With OFR2, we obtain for Cu2Sb (P4/nmm) a formation energy of 0.0 eV per atom. Experimentally, it has a formation enthalpy of -12 kJ/mol (thermochemical compilation).